Formula	Symmetry	System	Functional	Remark	Result	experiment
Bi3SbSeTe5	Cm, no. 8	+2% (100) biaxial strain	PBE+D3(BJ)	-	longest distance from Se to its first shell of neighbours 2.927 Å; strain normal to the (100) plane -2.221 %	-
LuGaO3	P63/mmc, no. 194	-0.5% (0001) biaxial strain	PET-OMAD-S (machine-learned potential)	-	lowest optical phonon at the zone centre (negative if imaginary) 64.70 cm⁻¹	-
SnSi2C3	P3m1, no. 156	-	MACE-MPA-0 (machine-learned potential)	-	shear modulus (Hill average) 107.3 GPa; Young's modulus (Hill average) 266.7 GPa; elastic constant C11 319.1 GPa; elastic constant C12 83.75 GPa; elastic constant C13 88.38 GPa; elastic constant C33 409.3 GPa	-
LaAlSi	I41md, no. 109	-1.2% (001) biaxial strain	SevenNet-0 (machine-learned potential)	-	energy relative to the unstrained cell 2.218 meV/atom; mean in-plane stress, positive in tension -1.284 GPa	-
Pb2SnTiO6	R3m, no. 160	-	PBE+rVV10L	-	mean electron effective mass 0.95 electron masses	-
alpha-Pt2Si	-	+1% strain applied along the [001] axis	PBE	without LO-TO splitting	highest zone-center phonon frequency 319 cm⁻¹	-
CuAu-I Ga0.5Al0.5As	-	-1% (001) biaxial strain	PBE	-	energy relative to the unstrained cell 1.666 meV/atom; mean in-plane stress, positive in tension -1.108 GPa	-
Zr2Nb3C2N3	R3m, no. 160	under 6 GPa pressure	LDA	-	density of states within about 0.2 eV of the Fermi level 0.335 states/eV per atom	-
ordered Ba0.5Sr0.5ZrO3	P4/mmm, no. 123	-	revPBE	doubtful: it includes the strain energy of another functional's geometry	formation energy -3.10 eV per atom	-
ordered SnS0.5Se0.75Te0.75	P3m1, no. 156	lattice fixed to that of Pt4S2Se3Te3	PBE+D3(BJ)	doubtful: it relaxed to a cell whose proportions differ from the given one's by over 8%	density of states within about 0.4 eV of the Fermi level 0.347 states/eV per atom	-
PdPt3Ge2Si2	Pm, no. 6	lattice fixed to that of PdNi3Ge2Si2	rev-vdW-DF2	-	density of states within about 0.2 eV of the Fermi level 0.219 states/eV per atom	-
rocksalt AgCl	Fm-3m, no. 225	-3% (111) biaxial strain	HSE06@PBE	-	theoretical smallest direct gap 4.115 eV	unstrained AgCl (Fm-3m): smallest direct gap 5.1 eV (roughly, at an unstated temperature, from the absorption edge)
ordered Zr0.25Ti0.75Si0.5Ge0.5	Pm, no. 6	-0.8% (010) biaxial strain	r²SCAN	-	longest distance from Zr to its first shell of neighbours 2.957 Å; strain normal to the (010) plane 0.580 %	-
ordered Ba0.5Sr0.5CrO3	Fm-3m, no. 225	-	r²SCAN	-	net magnetic moment 0.00 μB per atom	-
K4Ag2AsBi	Amm2, no. 38	+1.5% (001) biaxial strain	PBEsol	without LO-TO splitting	highest zone-center phonon frequency 213 cm⁻¹	-
face-centered cubic Au	-	-	LDA	-	elastic constant C44 37.77 GPa; Poisson's ratio (Hill average) 0.438; longitudinal speed of sound in a polycrystal 3.416 km/s; transverse speed of sound in a polycrystal 1.135 km/s; elastic Debye temperature 150.5 K	C44 42 GPa (fcc), Poisson's ratio 0.42 (fcc, as drawn), longitudinal speed of sound 3240 m/s (293 K, hard-drawn), transverse speed of sound 1200 m/s (293 K, hard-drawn), Debye temperature 170 K (fcc, 298 K)
LaPt2B	P6222	-	PBE	-	volume 17.9 Å³ per atom	volume 17.38 Å³/atom (diffraction)
InBNSb	Cm, no. 8	-	PET-MAD-S 1.6 (machine-learned potential)	doubtful: it includes the strain energy of another functional's geometry	formation energy 0.17 eV per atom	-
TlI	-	atomically thin sheet	PBE	-	electron affinity 2.46 eV	-
TiMoAl2	Amm2, no. 38	-	PBEsol	-	formation energy -0.25 eV per atom	-
wurtzite LiBr	-	-4.5% strain applied along the [1-100] axis	PBEsol	-	energy relative to the unstrained cell 2.535 meV/atom; uniaxial stress, positive in tension -0.672 GPa	-
CdZnO2	P4/mmm	-	PBE	-	density 7.169 g/cm³; mean distance to the nearest neighbour 2.293 Å; lattice constant a 3.255 Å; lattice constant c 4.586 Å; mean distance from the Cd site to its 6 nearest neighbours 2.299 Å	-
ordered SnS0.25Se0.25Te0.5	P2/m, no. 10	-	PBE	-	density 5.919 g/cm³; mean distance to the nearest neighbour 3.035 Å; lattice constant a 7.554 Å; lattice constant b 4.374 Å; lattice constant c 7.577 Å; β of the conventional cell 109.5 °	-
GaAlP2	P3m1	-	PBEsol+D3(BJ)	-	hole mass (harmonic mean over directions) 0.302 m_e	-